2H-WTe2 [P63/mmc], sheet, 4 layers by HSE06@PBE -> calculated Eg 1.27 eV [measured: WTe2 (Pmn21): band gap = 0.07 eV (nanostructure, 1 layer, micro-focus laser ARPES at 30-40 K)]
InAlP2 [R3m], (11-20) surface, 9.9 Å film by HSE06 -> ionization potential (IP) 5.86 eV
TiCu, (11-20) film, about 8 Å thick, with Al for the outermost Ti by PBE -> density of states N(E) averaged over approximately EF ± 0.2 eV 0.940 states/eV per atom
GeSiCSn [P3m1], neutral vacancy on the Sn sublattice (site 2 of 3), 36 atoms/cell by SCAN -> density of states N(E) averaged over approximately EF ± 0.4 eV 0.121 states/eV per atom
PbSnSSe(11-20) slab [R3m], 8.4 Å thick by r2SCAN (remark: doubtful: it includes the strain energy of another functional's geometry) -> E_surf 0.20 J/m2
TiNiSi2 [P4/mmm], Pd replacing Ni, doped with 25% palladium by PBEsol -> density of states N(E) averaged over approximately EF ± 0.4 eV 0.482 states/eV per atom
Na2CuTiS4 [P-6m2] by r2SCAN+rVV10 -> density of states N(E) averaged over approximately EF ± 0.4 eV 0.518 states/eV per atom
TiO2 [P6_222] by PBE -> lattice constant a 5.756 angstrom, c-axis lattice parameter 6.324 angstrom, ρ 2.192 g/cc, average nearest-neighbor distance ⟨dNN⟩ 1.822 angstrom, average distance between Ti and its 4 nearest neighbours 1.822 angstrom [measured: TiO2 (rutile, P42/mnm): density = 4.1 g/cm³ (powder)]
Cs3LaLu2S6 [C2/m] by PET-OMat-S (machine-learned potential) -> formation energy -1.84 eV per atom
TaTeF2 [P4/mmm], Br substituting for Te, 1 in 8 by PBEsol -> ΔE_sub -0.77 eV
Ta2Si(101) slab [I4/mcm], 5.9 Å thick by PBEsol -> density of states N(E) averaged over approximately EF ± 0.2 eV 0.869 states/eV per atom
pyrite-type OsS2 [Pa-3], (001) surface, 11.3 Å film by PW91 (remark: doubtful: it includes the strain energy of another functional's geometry) -> E_surf 1.32 J/m2
β-GaS by HSE06@PBE -> calculated direct gap Eg,dir 2.557 eV [measured: smallest direct gap = 2.92 eV (modulated reflectance at room temperature)]
Ca2As [I4/mmm] by PBE -> cell volume per atom 27.7 Å3/atom
Cu6AsPS8 [Pm] by PBE+D3(BJ) (remark: doubtful: it includes the strain energy of another functional's geometry) -> energy of mixing ΔE_mix (reference states: Cu3PS4 and Cu3AsS4, both in space group Pmn21) 1.812 meV/atom
GeSb2Te4 [R3m], two-dimensional structure, 1 layer thick by optB88-vdW -> calculated Eg 0.38 eV